DFT results

At the r²SCAN+rVV10 level, the (11-20) surface of Tl2VCS [P-6m2] (3.4 Å film) shows an ionisation energy of 3.70 eV. According to PET-MAD-S 1.6+D3(BJ) (machine-learned potential), monoclinic F₆KRb₅ [C2/m] has a polycrystalline shear wave velocity of 2.008 km s⁻¹ and an elastic Debye temperature θD of 241.0 K. At the GGA-PBE level, a neutral Cr-on-Ta antisite in HfTaCr4N6 [P3m1] (48-atom cell) (remark: not the ground state) shows a mean outward NN displacement Δr around the defect of -0.051 Å and a maximum host-atom displacement of 0.097 Å. At the PBE+U+D3(BJ) level, the (11-20) surface of Cu2InAlO4 [P-3m1] (4.7 Å film) shows a calculated smallest valence-to-conduction band gap at the same k-point of 0.552 eV. At the GGA-PBE level, CdPd7Si4 [Cm] (middle pair) (remark: doubtful: the cells may differ in a second way, such as a distortion that only some of them made, so their differences needn't come from the stated change) shows a DOS near EF (about ±0.4 eV) of 0.308 states/eV per atom. According to GGA-PBEsol, tetragonal AsO₈PY₂ [I-4m2] has a conduction-band effective mass of 0.64 mₑ. According to PBE+D3, Sn substituting for Sb in K2Sb2Al2O7 [P-3m1] (1 in 4) has a net μ_spin per cell of 1 Bohr magnetons and a maximum spin magnetic moment on a single atom of 0.556 Bohr magnetons. At the GGA-PBEsol level, tetragonal CaGe₂Ni₂(100) surface [I4/mmm] (t_film = 8.1 Å) shows a surface formation energy of 1.33 J m-2. According to r²SCAN, orthorhombic Al₃CoRhRu(010) surface [Amm2] (t_film = 10.3 Å) has a surface formation energy of 2.46 J m-2. At the GGA-PBE level, monoclinic N₅Nb₂Ta₂Ti(100) surface [C2/m] (t_film = 10.4 Å) shows a DOS near EF (about ±0.2 eV) of 0.427 states/eV per atom. In experiments on ZnSiN2 (Pna21), a = 5.246, b = 6.28, c = 5.022 Å (powder XRD, on the paper's own axes). According to GGA-PBEsol, orthorhombic ZnSiN2 [Pna21] has a ρ of 4.906 g/cm³, an average nearest-neighbour interatomic distance of 1.815 Å, a lattice parameter a of 5.240 Å, a lattice constant b of 6.241 Å, a c of 5.029 Å and a mean interatomic distance between silicon and its 4 nearest neighbouring atoms of 1.751 Å. At the PBE+D3(BJ) level, a nanosheet of 1T-Te₂V (2 layers thick) shows a DOS near EF (about ±0.2 eV) of 0.655 states/eV per atom, a degree of spin polarisation around EF of -9.29 % and a maximum spin magnetic moment on a single atom of 0.680 Bohr magnetons. As measured, PdSi (Pnma) has a = 5.65, b = 3.4, c = 6.15 Å (powder, X-ray diffraction, on the paper's own axes). At the r²SCAN level, MnP-type PdSi [Pnma] shows a lattice parameter a of 5.570 Å, a lattice constant b of 3.470 Å and a c of 6.124 Å. At the MACE-MPA-0 (machine-learned potential) level, Rb2NaAgTi2O6 [C2] shows a GH of 19.98 GPa, a Hill Young's modulus EH of 53.88 GPa, a highest Gamma-point phonon wavenumber of the calculated cell of 751.2 cm^-1, a Voigt-Reuss-Hill Poisson ratio ν_VRH of 0.348, an isotropic aggregate VP of 4.472 km s⁻¹ and a polycrystalline shear wave velocity of 2.157 km s⁻¹. According to r²SCAN, a nanosheet of monoclinic ordered SnS₀.₅Se₁.₅ [P2₁/m] (2 layers thick) has an ionisation energy of 6.30 eV. According to HSE03, rhombohedral GePt₂SiTi₂ [R3m] has a calculated band gap of 1.49 eV. At the MACE-MPA-0 (machine-learned potential) level, tetragonal AgCo₃ [I4/mmm] shows a cell volume per atom of 12.7 Å³/atom. According to GGA-PBEsol, monoclinic GeNiPtSi(010) surface [P2₁/m] (t_film = 3.5 Å) has a surface formation energy of 1.39 J m-2. According to r²SCAN, a neutral Zr vacancy in ZrTiO4 [P2/c] (36-atom cell) has a net μ_spin per cell of 2 Bohr magnetons and a maximum spin magnetic moment on a single atom of 0.583 Bohr magnetons. At the GGA-PBE level, monoclinic AsIn₄P₂Sb(010) surface [Cm] (t_film = 4.3 Å) shows a conduction band minimum below the vacuum level of 3.37 eV. According to PBE+D3(BJ), a nanosheet of monoclinic MoSTe [Cm] (2 layers thick) has an average nearest-neighbour interatomic distance of 2.502 Å, a z_max − z_min of the atomic positions of 10.50 Å and a mean spacing of neighbouring layers of 6.680 Å. At the GGA-PBEsol level, a neutral Si_Ge center in monoclinic ordered Ge₀.₂₅Si₀.₇₅ [C2] (24 atoms per supercell) shows a mean outward NN displacement Δr around the defect of -0.034 Å and a maximum host-atom displacement of 0.043 Å. At the GGA-PBEsol level, orthorhombic As₂Si₄V₃(001) surface [C222] (t_film = 6.4 Å) shows a DOS near EF (about ±0.2 eV) of 0.858 states/eV per atom. According to GGA-PBEsol, the (010) surface of TiNbO4 [Pnc2] (9.3 Å film) has a net magnetic moment μ of 0.00 Bohr magnetons per atom. At the MACE-MPA-0 (machine-learned potential) level, a neutral V_Ni center (site 1 of 2) in D0a NbNi₃ (32-atom cell, Ni-rich growth conditions) shows an energy of formation of 1.72 eV. At the vdW-DF-C09 level, monoclinic ordered Hf₀.₆Zr₀.₄S₂ [C2/m] shows a mh* (harmonic average over directions) of 0.613 mₑ. According to r²SCAN+rVV10, a neutral Te_Se center (site 2 of 3) in trigonal ordered NbSe₁.₅Te₀.₅ [P3m1] (referenced to the elemental phases, 24 atoms per supercell, biaxial ε∥ = +1% in (0001)) (remark: doubtful: it includes the strain energy of another functional's geometry) has an energy of formation of 0.73 eV. At the r²SCAN level, a Zn_Ga center (site 1 of 3) in monoclinic ordered Ga₀.₅Al₀.₅N [Cm] (substitution level 1/9) shows a lattice parameter a of 11.54 Å, a lattice constant b of 3.140 Å, a c of 7.483 Å, an average distance from the dopant site to its 4 nearest neighbors of 1.999 Å and a ΔV/V (per-atom volumes) of 0.300 %. At the PET-OMAD-S (machine-learned potential) level, delta1-MoN(11-20) surface (t_film = 8.5 Å) shows a surface formation energy of 2.06 J m-2. As measured, Li2HOI (Pnma) has a = 10.339, b = 5.567, c = 6.643 Å (diffraction, on the paper's own axes). According to GGA-PBE, Li2HOI [Pnma] has a lattice parameter a of 10.59 Å, a lattice constant b of 5.624 Å, a c of 6.600 Å, a ρ of 2.667 g/cm³, an average nearest-neighbour interatomic distance of 1.712 Å and a shortest interatomic distance d_min of 0.981 Å. Measurements on bulk ZnS (6H, P63mc) find a band gap of 3.84 eV. At the LDA level, the (10-10) surface of 6H-ZnS [P63mc] (11.1 Å film) shows a calculated smallest valence-to-conduction band gap at the same k-point of 0.674 eV. According to GGA-PBEsol, a neutral Ga_Y center in hexagonal Ga₂Y [P6/mmm] (24 atoms per supercell) has a DOS near EF (about ±0.4 eV) of 0.452 states/eV per atom.